Calculated properties

| formula | symmetry | system | functional | result | experimental value |
|---|---|---|---|---|---|
| monoclinic ZrSn₂S₆ | #12 | - | r2SCAN | formation energy per atom -0.88 eV atom⁻¹ | - |
| trigonal SnBi | #164 | - | r2SCAN | formation energy per atom 0.05 eV atom⁻¹ | - |
| monoclinic Na₂Sr₂Ti₄VSi₂O₁₆(PO₄) | #5 | start: r²SCAN | GW (G0W0 from r2SCAN) | calculated E_gap 4.92 eV | - |
| tetragonal Mg₃NiPd₂Sn₃ | #119 | - | r2SCAN, from the optical spectrum | plasma frequency ω_p of the free electrons 6.48 eV | - |
| matlockite-type calcium fluorochloride | - | - | r2SCAN | mean atomic volume 17.1 Å3/atom | volume = 17.23 Å³/atom (diffraction) |
| tetragonal NbFeRh₂ | #123 | - | r2SCAN, from the Fermi surface | ⟨ħω_p⟩ 4.75 eV | - |
| TlCu3S2 | C2/m | - | r2SCAN | calculated minimum vertical gap between the valence and conduction bands 0.70 eV | - |
| orthorhombic lutetium oxycarbonate (Lu₂O₂(CO₃)) | #63 | - | r2SCAN | mean atomic volume 11.5 Å3/atom | - |
| cubic Na₂CuSn₁₄As₂ | #216 | - | r2SCAN | calculated E_gap 0.00 eV | - |
| LiSi2P5 | C2/m | temperature: 300 | r2SCAN+rVV10 | four-phonon scattering fraction for heat-carrying modes at 300 K from the Boltzmann transport equation with r2SCAN 22 %; phonon mean free path at which the normalized cumulative κ_L reaches 0.5 (BTE with r2SCAN, T = 300 K) 24.4 nm | - |
| tetragonal Na₂BeSiO₄ | #82 | - | r2SCAN | mean atomic volume 10.5 Å3/atom | Na2BeSiO4 (Pca21): volume = 10.51 Å³/atom (diffraction) |
| Sc3Ti2Si3 | P63/mcm | - | r2SCAN | ρ 3.69 g cm⁻³; cohesive energy per atom 5.23 eV atom⁻¹; density of states at the Fermi level 0.672 per eV per atom | - |
| triclinic Au₉Cd₂ | #2 | - | r2SCAN | hyperbolic bandwidth 0.00 eV; chroma C* 29; lightness in CIE L*a*b* colour space 90; CIELAB a* 7; colour coordinate b* 28; minimum plasma frequency over polarization directions 7.71 eV | - |
| YThGa4 | P6/mmm | - | r2SCAN | mean atomic volume 21.5 Å3/atom | - |
| LaSn | Cmcm | - | phonons alone in PBEsol, at 300 K | electron MFP at 300 K 5.1 nm | - |
| orthorhombic TlIn₃Br₄ | #59 | - | r2SCAN | conduction-band effective mass 0.28 mₑ | - |
| cubic LiMg₂Ag | #225 | element: Ag | PBEsol, harmonic | lowest zone-centre optic phonon wavenumber calculated with PBEsol (negative when imaginary) 147 cm^-1; highest Γ-point phonon frequency without LO-TO splitting (PBEsol) 339 cm^-1; lowest cell-doubling zone-boundary phonon frequency from PBEsol (imaginary frequencies given as negative) 67 cm^-1; largest imaginary phonon frequency from PBEsol (shown as negative, 0 if none) 0 cm^-1; maximum lattice vibrational frequency at the PBEsol level 352 cm^-1; PBEsol mean phonon frequency ⟨ω⟩ 193 cm^-1 | - |
| CaAl2Sb2O7 | R32 | - | r2SCAN, at 300 K with vibrations | r2SCAN volume at 300 K including vibrational effects 15.33 Å3/atom | - |
| tetragonal Ti₂Ag₂In | #139 | - | r2SCAN | formation energy per atom -0.08 eV atom⁻¹ | - |
| Zr2As3Se | P4mm | - | r2SCAN+rVV10 | formation energy per atom -1.12 eV atom⁻¹ | - |
| orthorhombic Cr₂SeSCl₂ | #25 | - | r2SCAN+rVV10 | electron density-of-states effective mass 2.33 mₑ; smallest principal value of the conduction-band effective mass tensor 0.17 mₑ; m*_e along the heaviest axis 38.23 mₑ; energy separation to the next conduction band at the CBM 0.16 eV; hole density-of-states effective mass 1.34 mₑ; minimum eigenvalue of the hole effective-mass tensor 0.34 mₑ | - |
| MnF4 | P43212 | - | r2SCAN+U | calculated E_gap 2.52 eV | - |
| Sr2(CO3)(SO3) | Pm | - | r2SCAN | formation energy per atom -2.39 eV atom⁻¹ | - |
| rhombohedral silver orthoborate (Ag₃BO₃) | #155 | - | r2SCAN | ρ 6.79 g cm⁻³; ΔE vs. competing phases 58 meV/atom; cohesive energy per atom 4.30 eV atom⁻¹; density of states at the Fermi level 0.14 per eV per atom | - |
| trigonal BaHfV₂O₈ | #164 | - | r2SCAN | ρ 4.55 g cm⁻³; ΔE vs. competing phases -12 meV/atom; cohesive energy per atom 6.47 eV atom⁻¹ | - |
| trigonal Zn₃O₂(OH)₂ | #164 | - | r2SCAN | magnetic moment 0.00 Bohr magnetons per atom | - |
| Hf3GeO8 | P2 | - | DD-r2SCANH with spin-orbit coupling | smallest vertical gap relative to the band gap E_g, both from DD-r2SCANH 0.22 eV | - |
| rhombohedral La₂CCl | #166 | - | r2SCAN | ρ 5.70 g cm⁻³; ΔE vs. competing phases -39 meV/atom; cohesive energy per atom 5.46 eV atom⁻¹; density of states at the Fermi level 0.41 per eV per atom | - |
| hexagonal Li₂ZnGe | #194 | - | r2SCAN | ρ_ph(300 K) along the best-conducting direction (r2SCAN) 20.21 μΩ·cm; resistivity ratio of the least conductive to the most conductive direction at the r2SCAN level 4.81; Ziman resistivity ρ_e-ph at T = 77 K (r²SCAN) 3.92 μΩ·cm; temperature coefficient of the phonon-limited resistivity at 300 K in r2SCAN 0.38 % per K; Drude mean free time of electrons at 300 K from the r2SCAN functional 24.0 fs; plasma energy ħω_p (r2SCAN) 2.72 eV | - |
| trigonal magnesium hydride (MgH₂) | #164 | - | r2SCAN | mean atomic volume 12.0 Å3/atom | MgH2 (P42/mnm): volume = 10.27 Å³/atom (diffraction) |
| rhombohedral lanthanum aluminate | - | - | HSE06 | calculated E_gap 5.28 eV | band gap = 5.6 eV (perovskite) |
| trigonal mercurous bromide (HgBr) | #164 | - | r2SCAN+rVV10 | calculated E_gap 1.54 eV | - |